DFT results

Stillinger-Weber (force field) run on Cd2STe in R3m, R3m site ordering, fraction of unlike pairs = 25% finished: volume = 29.1 Å³ per atom
HSE run on ZnGa2GeN4 in I-42m finished: calculated band gap = 3.04 eV [lab value: ZnGa2GeN4 (alloy, P63mc): band gap 3.02 eV]